BaZnP [C2/m], (110) surface, 11.7 Å film; r²SCAN+SOC; calculated bandgap energy 0.37 eV
Rh2PdSn [I4/mmm], neutral Rh vacancy, 32-atom cell; r2SCAN meta-GGA; average outward breathing displacement of the defect's nearest neighbours -0.039 Å; maximum host-atom displacement 0.128 Å
Hf3TaS2Te5Se [#6]; TPSS; average DOS within approximately ±0.4 eV of the Fermi level 0.390 states/eV per atom
RuIr4Co3 (110) [#123], 9.3 Å thick film; r²SCAN+rVV10 (remark: doubtful); work function 5.12 eV
BaMg6Ag2 [#123], neutral Ag vacancy defect (VAg), relative to the pure elements, supercell of 36 atoms; r2SCAN meta-GGA; formation energy E_f 0.89 eV
Mg2Ge3O8 [P63mc], neutral O vacancy (next to 3 Ge and 1 Mg), 26-atom cell, from the pure elements; BLYP (remark: doubtful: it includes the strain energy of another functional's geometry); formation energy E_f 5.05 eV
CoNiGe, (10-10)-oriented film, ≈11-Å-thick layer with the outermost Co substituted by Ru, indices in the ordered crystal's lattice basis; r2SCAN meta-GGA; net magnetic moment μ 0.34 Bohr magnetons per atom
Al5B2N7 [#160]; HSE06 hybrid DFT; calculated max. energy gap near EF 3.872 eV; calculated highest occupied to lowest unoccupied eigenvalue gap 3.872 eV
Hf3Co4Si4 [#71], neutral antisite Si on the Co sublattice (SiCo), supercell of 33 atoms; PBEsol+DMFT; maximum PM-phase persistent d-shell moment 0.170 Bohr magnetons; maximum short-time (τ = 0) d-shell moment 1.389 Bohr magnetons
alpha-quartz germanium dioxide [#152], Se incorporated on the O sublattice (SeO), 16.7% Se doping; HISS; calculated max. energy gap near EF 4.095 eV; calculated highest occupied to lowest unoccupied eigenvalue gap 4.095 eV [experimental value: undoped GeO2 (hexagonal, quartz type, P3121): band gap = 6.6 eV]
CdSnCl6 [#148], neutral Cd self-interstitial (Cd_i), relative to the pure elements, supercell of 32 atoms; LAK (remark: doubtful: it includes the strain energy of another functional's geometry); formation energy E_f -0.45 eV
barium disilicide (BaSi2) [#191], (10-11) facet, 11.6 Å thick film; r2SCAN meta-GGA; work function 3.00 eV
HfTiZr4N2 [C2/m]; OFR2 (remark: doubtful: it includes the strain energy of another functional's geometry); energy of mixing ΔE_mix (reference states: HfZr2N and TiZr2N, both in space group Immm) 8.821 meV/atom
LaAgAl4Ge2 (10-10) [#166], 4.9 Å thick film; r2SCAN meta-GGA (remark: doubtful: it includes the strain energy of another functional's geometry); surface energy σ 1.14 J/m2
ordered W1.5Mo1.5Al [#25]; HSE06 hybrid DFT; average DOS within approximately ±0.4 eV of the Fermi level 0.343 states/eV per atom
beta-arsenic telluride [#166], isolated sheet, 2L; r²SCAN+D3(BJ); CBM effective mass 0.07 mₑ
AsP [#166], S incorporated on the P sublattice (SP), 1-in-26 replacement; r²SCAN+rVV10; substitutional energy 0.90 eV
Ti3Zn2O [#213], Cu incorporated on the Zn sublattice (CuZn), 1-in-8 replacement; DFT-LDA (remark: doubtful: it includes the strain energy of another functional's geometry); substitutional energy 0.34 eV
CsHg2GaSe4 [#23]; r2SCAN meta-GGA; V/N 33.0 A^3/atom
Sn6AsTe3S2 [C2/m]; MACE-MPA-0 (machine-learned potential); lowest zone-centre optic mode frequency (negative when imaginary) -35.69 1/cm
ordered Cd0.5Zn0.5Se [#122], neutral Se self-interstitial (Se_i), supercell of 32 atoms; TM; calculated max. energy gap near EF 0.721 eV; calculated highest occupied to lowest unoccupied eigenvalue gap 0.721 eV [experimental value: undoped Cd0.5Zn0.5Se (alloy, F-43m): band gap = 2.1 eV (experimental value quoted from Adachi's 2009 compilation)]
Y2PdGe [P21/m], (100) surface, 10.8 Å film; r²SCAN+SOC; average DOS within approximately ±0.2 eV of the Fermi level 0.253 states/eV per atom
Ta2W [I4/mmm], (001) surface, 14.6 Å film; mBEEF; average DOS within approximately ±0.2 eV of the Fermi level 0.831 states/eV per atom
NpPd2Si2 [#139], Zn incorporated on the Si sublattice (ZnSi), 1-in-10 replacement; DFT (PBEsol) (remark: not the ground state); average DOS within approximately ±0.4 eV of the Fermi level 1.664 states/eV per atom; near-EF spin polarization 60.79 %; net spin magnetisation per cell 19.27 Bohr magnetons; maximum site-projected spin moment 3.446 Bohr magnetons
Sr2PtAl [R3m], neutral Pt vacancy, 28-atom cell; r2SCAN meta-GGA; average DOS within approximately ±0.4 eV of the Fermi level 0.790 states/eV per atom
Sn5Ge3Si6 [#1], neutral antisite Ge on the Si sublattice (GeSi) (next to 1 Ge and 3 Sn), supercell of 28 atoms; DFT (PBEsol); calculated highest occupied to lowest unoccupied eigenvalue gap 0.000 eV
CdSn3Se4 [P4/mmm]; optPBE-vdW; average DOS within approximately ±0.2 eV of the Fermi level 0.100 states/eV per atom
Cd5ZnTe6 (10-10) [#157], 13.6 Å thick film; HSE06 hybrid DFT; VBM depth below vacuum 5.78 eV
SrMoNiP2 [#119], neutral Ni self-interstitial (Ni_i), supercell of 25 atoms; DFT-LDA; average DOS within approximately ±0.4 eV of the Fermi level 0.538 states/eV per atom
La3P2S (11-20) [#164], 6.3 Å thick film; HSE06 hybrid DFT; calculated bandgap energy 0.00 eV
Ba2MnS3 [Pnma]; r2SCAN meta-GGA (remark: not the ground state); maximum site-projected spin moment 4.296 Bohr magnetons [experimental value: ordered moment = 3.38 μB (orthorhombic Pnma, single crystal, for Mn, 4 K, single-crystal neutron diffraction)]
Gd3Pd3CdSn2 [#38]; DFT (PBEsol); mean Cd–neighbor distance (4 nearest neighbors) 2.846 Å